Cu(C5H3O2N2)(N3) (C2/c): calculated and measured properties

Volume
- calculated, r²SCAN+rVV10: 10.94 Å³/atom
- expt.: 11.64 Å³/atom (293 K, diffraction)